According to PET-OMAD-S (machine-learned potential), CsTe (space group Pbam, no. 55) (remark: without LO-TO splitting) has a highest-frequency Γ mode without LO–TO splitting of 169 cm-1.
According to r2SCAN, Sc$_{4}$PSe$_{3}$ (space group Pm$\bar{3}$m, no. 221) (+2% biaxial (111) strain at constant perpendicular cell length) (remark: without LO-TO splitting) has a highest-frequency Γ mode without LO–TO splitting of 264 cm-1.
At the PBEsol level, Au$_{3}$Ni (space group P4/mmm, no. 123) (remark: without LO-TO splitting) shows a highest-frequency Γ mode without LO–TO splitting of 218 cm-1.
According to r2SCAN, TiMg$_{2}$O$_{4}$ (space group P$\bar{3}$m1, no. 164) (under +4.5% shear between [1$\bar{1}$00] and [0001]) (remark: without LO-TO splitting) has a highest-frequency Γ mode without LO–TO splitting of 773 cm-1. Measurements on unstrained TiMg2O4 (alloy, Fd-3m) find a highest zone-centre phonon of 728 cm⁻¹ (Raman spectroscopy).
At the MACE-MPA-0 (machine-learned potential) level, Ga$_{5}$N$_{2}$As$_{3}$ (space group R3m, no. 160) (remark: without LO-TO splitting) shows a highest-frequency Γ mode without LO–TO splitting of 555 cm-1.
According to r2SCAN, Cu$_{3}$O (space group P$\bar{3}$1m, no. 162) (at 6 gigapascals) (remark: without LO-TO splitting) has a highest-frequency Γ mode without LO–TO splitting of 466 cm-1.
According to PBEsol, half-Heusler FeVSb (at 2.5 gigapascals) (remark: without LO-TO splitting) has a highest-frequency Γ mode without LO–TO splitting of 290 cm-1.
At the PBEsol level, Sc4InAl (space group P-6m2) (remark: without LO-TO splitting) shows a highest-frequency Γ mode without LO–TO splitting of 285 cm-1.
According to PBEsol, Bi$_{2}$AlIn (space group R3m, no. 160) (constrained to the InAlSb$_{2}$ lattice) (remark: without LO-TO splitting) has a highest-frequency Γ mode without LO–TO splitting of 308 cm-1.
According to PBEsol, SnCuS2 (space group Pmna) (remark: without LO-TO splitting) has a highest-frequency Γ mode without LO–TO splitting of 294 cm-1.
According to PET-OMAD-S (machine-learned potential), PdTiSi (space group F$\bar{4}$3m, no. 216) (remark: without LO-TO splitting) has a highest-frequency Γ mode without LO–TO splitting of 298 cm-1.
At the PBEsol level, Au$_{3}$PdN (space group Pm$\bar{3}$m, no. 221) (remark: without LO-TO splitting) shows a highest-frequency Γ mode without LO–TO splitting of 513 cm-1.
According to PET-OMat-S (machine-learned potential), SrAsH (space group R3m, no. 160) (remark: without LO-TO splitting) has a highest-frequency Γ mode without LO–TO splitting of 1905 cm-1.
According to PET-OMat-S (machine-learned potential), full-Heusler GaCo$_{2}$Fe ((001) biaxial strain, ε = +0.8%) (remark: without LO-TO splitting) has a highest-frequency Γ mode without LO–TO splitting of 249 cm-1.
At the HISS level, TaGeP (space group P4/nmm, no. 129) (remark: without LO-TO splitting) shows a highest-frequency Γ mode without LO–TO splitting of 388 cm-1.
According to PBEsol, TaLa$_{2}$NaO$_{6}$ (space group P2$_{1}$/c, no. 14) (under +0.75% shear between [010] and [100]) (remark: without LO-TO splitting) has a highest-frequency Γ mode without LO–TO splitting of 725 cm-1.
According to HSE06, VHfSi$_{2}$C$_{4}$ (space group P3m1, no. 156) (remark: without LO-TO splitting) has a highest-frequency Γ mode without LO–TO splitting of 906 cm-1.
According to HSE06, Mo$_{2}$Ti$_{3}$ (space group I4/mmm, no. 139) (remark: without LO-TO splitting) has a highest-frequency Γ mode without LO–TO splitting of 303 cm-1.
At the PBEsol level, B2 AlTi (remark: without LO-TO splitting) shows a highest-frequency Γ mode without LO–TO splitting of 323 cm-1.
According to r2SCAN, PtLaGe$_{2}$As (space group I4mm, no. 107) (remark: without LO-TO splitting) has a highest-frequency Γ mode without LO–TO splitting of 219 cm-1.
According to HSE06, ZnPt$_{2}$Y$_{3}$ (space group P4/mmm, no. 123) (constrained to the Y$_{3}$Co$_{2}$Zn lattice) (remark: without LO-TO splitting) has a highest-frequency Γ mode without LO–TO splitting of 193 cm-1.
According to PET-MAD-S 1.6 (machine-learned potential), CuAg$_{2}$Pt$_{3}$ (space group P$\bar{3}$m1, no. 164) (uniaxial strain ε = +1% along [11$\bar{2}$0]) (remark: without LO-TO splitting) has a highest-frequency Γ mode without LO–TO splitting of 236 cm-1.
At the PBEsol level, Ni$_{2}$Co (space group I4/mmm, no. 139) (+1% biaxial (001) strain at constant perpendicular cell length) (remark: without LO-TO splitting) shows a highest-frequency Γ mode without LO–TO splitting of 280 cm-1.
According to r2SCAN, Ti2TaNbCu8 (space group C2/m) (remark: without LO-TO splitting) has a highest-frequency Γ mode without LO–TO splitting of 308 cm-1.